When a neutral molybdenum vacancy defect (next to 8 Mo and 4 Pt) in tetragonal Mo-Co-Pt compound Mo6CoPt in No. 123 (32-atom cell) is calculated with r2SCAN, the DOS within ~0.4 eV of EF is 0.983 states/eV per atom.

In the lab, GaS (P63/mmc) shows a work function of 5.8 eV (ultraviolet photoemission in ultrahigh vacuum). When a (010)-oriented surface of orthorhombic gallium sulfide GaS in No. 58 (9.3 Å film) is calculated with LDA, the work function Φ is 4.94 eV.